Formula	Symmetry	lab value	Method	Remark	net magnetic moment μ [μB/atom]
Mn3B4	Immm	-	vdW-DF2	-	0.31
Magnéli phase V5O9	P-1	-	RPBE	-	0.50
C15 ZrFe2	Fd-3m	saturation moment per atom = 1.04 μB (cubic Laves, polycrystal, 4.2 K, saturation magnetization)	vdW-DF3-opt2	-	0.99
cubanite (CuFe2S3)	-	-	revPBE	in its own antiferromagnetic order	0.00
L12 CrPt3	Pm-3m	saturation moment per atom = 0.545 μB (Cu3Au type, 0 K, ordered state)	optB86b-vdW	-	0.68
platinum manganese	P4/mmm	-	vdW-DF3-opt2	in its own antiferromagnetic order	0.00
Ni2HfGa	Fm-3m	-	AM05	-	0.00
Heusler Ru2MnGa	Fm-3m	-	PBE0	in its own antiferromagnetic order	0.00
CoS2	Pa-3	saturation moment per atom = 0.28 μB (ground state)	revPBE+D3	-	0.32
Heusler Co2FeGa	-	saturation moment per atom = 1.29 μB	vdW-DF3-opt2	-	1.25
YBCO (Ba2YCu3O7)	-	-	GGA-PBEsol	-	0.00
K3GdF6	P2_1/c	-	rev-vdW-DF2	-	0.70
C15 ZrCr2	-	-	MS2	-	0.00
cubic Laves phase NbCr2	-	-	optB88-vdW	-	0.00
Th7Rh3	P6_3mc	-	SCAN	-	0.00
face-centered cubic palladium	-	-	r²SCAN	-	0.46
Cs2KMnF6	Fm-3m	-	BEEF-vdW	-	0.40
CrCl2	Pnnm	-	revTPSS	in its own antiferromagnetic order	0.00
beta-FeB	Pnma	net moment = 0.55 μB/atom (from magnetic isotherms, on a polycrystal)	BEEF-vdW	in its own antiferromagnetic order	0.00
fluorite-type LaH2	Fm-3m	-	rVV10	-	0.00
rutile osmium dioxide	-	-	optB88-vdW	-	0.00
Fe2MnSi	Fm-3m	saturation moment per atom = 0.6 μB (L2_1, 5 K, bulk, prepared at 900 C)	r²SCAN0	in its own antiferromagnetic order	0.00
C15 LaRh2	Fd-3m	-	rev-vdW-DF2	-	0.00
magnetite (iron(II,III) oxide)	Fd-3m	saturation moment per atom = 0.586 μB (inverse spinel, low temperature)	r²SCAN+D4	-	0.57